Compound	Space group	System	experiment	Functional	Remark	Result
NbTi₆N₇	R-3m, rhombohedral	-1.5% uniaxial strain along [0001]	-	DFT (r2SCAN)	-	DOS within ~0.4 eV of EF 0.416 states/eV per atom
Ni₃Co₄Fe₇	Pm, monoclinic	-	-	DFT (PBEsol)	-	DOS within ~0.4 eV of EF 1.127 states/eV per atom; near-EF spin polarization -27.94 %; largest local spin magnetic moment μ_spin 2.530 μ_B
SnFe₃	Fm-3m, cubic	spins alternating (110) planes	SnFe3 (P63/mmc): ordered moment = 2.2 μB (for Fe, saturation magnetisation)	DFT (r2SCAN)	-	DOS within ~0.4 eV of EF 0.711 states/eV per atom; largest local spin magnetic moment μ_spin 2.938 μ_B; ΔE relative to the FM-initialized calculation 154.8 meV per Fe atom
Sn₅SbAs₆	Cm, monoclinic	+1% biaxial strain in the (100) plane	-	vdW-DF-cx	-	DOS within ~0.4 eV of EF 0.398 states/eV per atom
ReSeTe	P3m1, trigonal	-	-	PBE+D3(BJ)	-	DOS within ~0.4 eV of EF 0.782 states/eV per atom; near-EF spin polarization 4.53 %; largest local spin magnetic moment μ_spin 0.365 μ_B
TaNbO4	Pmmm	-	-	LAK	-	DOS within ~0.4 eV of EF 0.357 states/eV per atom
T2-V₅B₂Si	-	+1.6% biaxial strain in the (100) plane	-	DFT (LDA)	-	DOS within ~0.4 eV of EF 0.508 states/eV per atom
Au4Cu5Sn3	P3m1	-	-	DFT (PBEsol)	-	DOS within ~0.4 eV of EF 0.258 states/eV per atom
Cu₈SbAs₃	Amm2, orthorhombic	+1% biaxial strain in the (010) plane, other dimensions held	-	DFT (PBEsol)	-	DOS within ~0.4 eV of EF 0.321 states/eV per atom
Ir₅B₄	P6₃/mmc, hexagonal	-	-	DFT (PBEsol)	-	DOS within ~0.4 eV of EF 0.396 states/eV per atom
SiSe₂	P6₃/mmc, hexagonal	-	-	rSCAN	doubtful	DOS within ~0.4 eV of EF 0.745 states/eV per atom
InB5N5P	P3m1	-	-	r²SCAN+D3(BJ)	-	DOS within ~0.4 eV of EF 0.265 states/eV per atom
Al₆Pt₆W	Cm, monoclinic	-3% biaxial strain in the (001) plane	-	DFT (PBE)	-	DOS within ~0.4 eV of EF 0.436 states/eV per atom
AlTa₄C₃ MAX phase	-	+2.4% biaxial strain in the (0001) plane, other dimensions held	-	DFT (PBEsol)	-	DOS within ~0.4 eV of EF 0.302 states/eV per atom; E_strain 26.73 meV per atom; average in-plane stress (tensile positive) 13.52 GPa
VNb2TaO8	Pm	+4.5% shear strain between [010] and [100]	-	DFT (PBEsol)	-	DOS within ~0.4 eV of EF 0.483 states/eV per atom; near-EF spin polarization 33.95 %; largest local spin magnetic moment μ_spin 1.770 μ_B; E_strain 6.586 meV per atom; shear stress 4.127 GPa
Pb₅Na	P-42₁m, tetragonal	on the lattice of NaSn5	-	PBEsol+D3(BJ)	-	DOS within ~0.4 eV of EF 0.474 states/eV per atom
ReMo₃S₈	P-6m2, hexagonal	-	-	rev-vdW-DF2	-	DOS within ~0.4 eV of EF 0.251 states/eV per atom
GaSc₃Cu₂O₈	R-3m, rhombohedral	-	-	DFT (PBE)	doubtful	DOS within ~0.4 eV of EF 0.502 states/eV per atom; near-EF spin polarization -78.56 %
LiIr6P4	P-6m2	on the lattice of LiCo6P4	-	DFT (LDA)	-	DOS within ~0.4 eV of EF 0.259 states/eV per atom
HfTa₅C₃Si₃	Cm, monoclinic	-3% biaxial strain in the (001) plane	-	DFT (PBE)	-	DOS within ~0.4 eV of EF 0.383 states/eV per atom
Ti₃HfSi₈	C222, orthorhombic	+2% biaxial strain in the (001) plane	-	DFT (LDA)	-	DOS within ~0.4 eV of EF 0.361 states/eV per atom; E_strain 12.32 meV per atom; average in-plane stress (tensile positive) 7.001 GPa
Co₁₂WNbTa₂	I4/mmm, tetragonal	-	-	DFT (PBEsol)	-	DOS within ~0.4 eV of EF 0.975 states/eV per atom
Co2NiSi6	Fmmm	-	-	DFT (r2SCAN)	-	DOS within ~0.4 eV of EF 0.255 states/eV per atom
C₁₃Si₃	P3m1, trigonal	-	-	DFT (PBEsol)	-	DOS within ~0.4 eV of EF 0.078 states/eV per atom
TaNb₃O₈	Cmmm, orthorhombic	on the lattice of Nb3VO8	-	DFT (r2SCAN)	-	DOS within ~0.4 eV of EF 0.331 states/eV per atom
ZrNb₃O₈	Cmmm, orthorhombic	+3.6% biaxial strain in the (010) plane	-	DFT (PBE)	doubtful: the average over energy may be far from the value at the Fermi level itself, and can even change the other way	DOS within ~0.4 eV of EF 0.816 states/eV per atom
Zr₂HfCN₂	C2, monoclinic	-	-	DFT (PBE)	-	DOS within ~0.4 eV of EF 0.277 states/eV per atom
InAg₂	Pmm2, orthorhombic	+2.4% biaxial strain in the (100) plane	-	DFT (PBEsol)	-	DOS within ~0.4 eV of EF 0.302 states/eV per atom
Mn₂V	P6₃/mmc, hexagonal	-	-	TPSS	doubtful: the average over energy may be far from the value at the Fermi level itself, and can even change the other way	DOS within ~0.4 eV of EF 1.456 states/eV per atom
ReMo₃S₅Se₃	Cm, monoclinic	-2.4% biaxial strain in the (100) plane	-	PBE+D3(BJ)	-	DOS within ~0.4 eV of EF 0.247 states/eV per atom; E_strain 15.52 meV per atom; average in-plane stress (tensile positive) -5.420 GPa
NbTi3Si8	Pmm2	-	-	SCAN	-	DOS within ~0.4 eV of EF 0.297 states/eV per atom
Hf3Ti5N8	P-4m2	-	-	BLYP	-	DOS within ~0.4 eV of EF 0.429 states/eV per atom